First-principles data

Q: What does PBEsol give for the (010) surface of MgLa2IrO6 (P21/c) (11.2 Å film)?
A: The specific surface energy is 1.45 J m⁻².

Task: estimate the PET-MAD-S 1.6 (machine-learned potential) result for Pt4PdAu (#123).
Answer: frequency of the lowest Γ-point optical mode (negative values denote imaginary frequencies) 38.02 cm^-1

Task: estimate the TASK result for CaZnCdTeO6 (#146).
Answer: electron effective mass m* 0.39 mₑ

Q: What does r2SCAN+SOC give for the (010) surface of MnP-type IrSi (Pnma) (4.9 Å film) (remark: doubtful: it includes the strain energy of another functional's geometry)?
A: The specific surface energy is 2.10 J m⁻².

Q: What does HISS give for the SrAgTeF(100) surface (#129) (6.4 Å thin film)?
A: The E_vac − E_VBM is 3.81 eV.

Q: What does rSCAN give for a sheet of Mo2SeTe3 (#8) (thickness of 2 layers) (remark: doubtful)?
A: The CBM depth below vacuum is 4.40 eV.

Task: estimate the r2SCAN result for a vanadium atom occupying a W lattice site in MgWRh6 (#123) (1 out of 4).
Answer: electronic DOS in a window of about ±0.4 eV centered on the Fermi energy 0.823 states/eV per atom

Q: What does PBEsol+DMFT give for the LaCoPO(100) surface (#129) (3.9 Å thin film)?
A: The maximum long-time d-shell magnetic moment in the paramagnetic phase is 0.145 μB, the largest unscreened (instantaneous) d-shell local moment is 1.393 μB and the mass enhancement m*/m is 1.206.

Task: estimate the r2SCAN+rVV10 result for the HCoOCl(11-20) surface (#186) (4.9 Å thin film).
Answer: largest local spin magnetic moment μ_spin 2.540 μB

Task: estimate the WC result for Mn substituting for Cu in Ru2NiCu (P4/mmm) (1 in 9) (remark: doubtful: it includes the strain energy of another functional's geometry).
Answer: ΔE_sub -0.71 eV

Q: What does PBEsol give for Y3PSb2 (#139)?
A: The bulk modulus B is 71 GPa.

Task: estimate the r2SCAN-L result for a Br atom occupying a S lattice site (BrS) (site 3 of 5) in MgZn7S5Se3 (#8) (1 out of 10).
Answer: calculated max. energy gap near EF 1.997 eV and calculated occupied-unoccupied gap 0.000 eV

Task: estimate the vdW-DF2 result for a (001) film of MgCu4P2 (about 9 Å thick (on the ordered crystal's own axes)).
Answer: work function 5.11 eV

Task: estimate the PBEsol result for a Se atom occupying a Te lattice site (Se_Te) in Ag3VTe4 (#215) (1 out of 16).
Answer: ΔE_sub -0.39 eV

Task: estimate the r2SCAN+rVV10 result for the Ca2Cu3(11-20) surface (#164) (8.2 Å thin film).
Answer: work function 3.36 eV

Q: What does TASK give for the Li2PtH6(111) surface (#225) (11.4 Å thin film)?
A: The calculated minimum direct band gap is 4.700 eV.

Q: What does evGW0@r2SCAN give for Ta2S5 (#15)?
A: The calculated bandgap is 1.12 eV.

Task: estimate the PBEsol result for neutral antisite Cd on the Hg sublattice (CdHg) in HgCdSTe (#160) (relative to the pure elements, supercell of 28 atoms).
Answer: energy of formation -0.74 eV

Task: estimate the MS-B86bl result for Ca2Rh3Al (R-3m).
Answer: electronic DOS in a window of about ±0.4 eV centered on the Fermi energy 0.625 states/eV per atom

Q: What does AM05 give for Cd3SnSe4 (#121)?
A: The electron effective mass m* is 0.32 mₑ.

Task: estimate the N12 result for La2Ir2RuNi (#12).
Answer: E_f -0.51 eV atom⁻¹

Q: What does r2SCAN+rVV10 give for a neutral Se vacancy in Ca2Mn2O2SSe (P1) (32-atom cell, from the pure elements) (remark: doubtful: it includes the strain energy of another functional's geometry)?
A: The energy of formation is 4.20 eV.

Q: What does HSE06 give for Hf substituting for La in LaLuO3 (Pnma) (1 in 8)?
A: The ΔE_sub is 3.23 eV.

Task: estimate the LDA result for a S atom occupying a Sb lattice site (SSb) (site 4 of 4) in HgGa4Sb4Se (#8) (1 out of 12) (remark: doubtful: it includes the strain energy of another functional's geometry).
Answer: ΔE_sub 0.08 eV

Q: What does HSE06 give for the RhCo(001) surface (#141) (12.9 Å thin film) (remark: doubtful: it includes the strain energy of another functional's geometry)?
A: The specific surface energy is 1.93 J m⁻².

Task: estimate the optB88-vdW result for a Hf atom occupying a Ga lattice site (HfGa) (site 1 of 2) in epsilon-GaSe (1 out of 16).
Answer: calculated max. energy gap near EF 0.824 eV and calculated occupied-unoccupied gap 0.000 eV
Measurements on undoped GaSe (P-6m2) find a band gap of 2.03 eV (300 K, quoted from Bube 1960).

Task: estimate the LDA result for a sheet of CdSn7O8 (Pmm2) (1 layer) (remark: doubtful).
Answer: E_vac − E_VBM 5.24 eV

Task: estimate the rev-vdW-DF2 result for the (100) surface of SrAuP (I41md) (4.3 Å film).
Answer: CBM depth below vacuum 2.00 eV

Task: estimate the PBEsol result for B33 HfPt.
Answer: electronic DOS in a window of about ±0.4 eV centered on the Fermi energy 0.491 states/eV per atom

Task: estimate the SevenNet-l3i5 (machine-learned potential) result for PtNi3 (#139).
Answer: E_f -0.09 eV atom⁻¹

Task: estimate the PBEsol+DMFT result for a Ru atom occupying a Fe lattice site (RuFe) in Y2NbFeSi2 (#115) (1 out of 4).
Answer: maximum long-time d-shell magnetic moment in the paramagnetic phase 1.496 μB and largest unscreened (instantaneous) d-shell local moment 2.228 μB

Q: What does HISS give for a neutral Co vacancy (VCo) (next to 4 Al and 4 Ga) in Co4GaAl3 (#47) (periodic cell with 32 atoms)?
A: The electronic DOS in a window of about ±0.4 eV centered on the Fermi energy is 0.163 states/eV per atom.